VRuCu2 (space group P4/mmm)
functional: DFT-LDA
formation energy per atom: 0.02 eV atom⁻¹

NbMo2Se2Te4 (space group P-6m2)
functional: r2SCAN meta-GGA
electronic DOS in a window of about ±0.2 eV centered on the Fermi energy: 0.500 states/eV per atom

high-temperature hexagonal BaAl2O4
functional: HSE06 hybrid DFT
remark: doubtful: the result may have an error that comes from the set-up or the analysis; without LO-TO splitting
top zone-centre optical mode: 974 1/cm

linzhiite (FeSi2), +1% axial strain in the [001] direction
functional: LAK
cell volume per atom: 12.5 Å³/atom
observed: unstrained FeSi2 (P4/mmm): volume 12.88 Å³/atom (diffraction)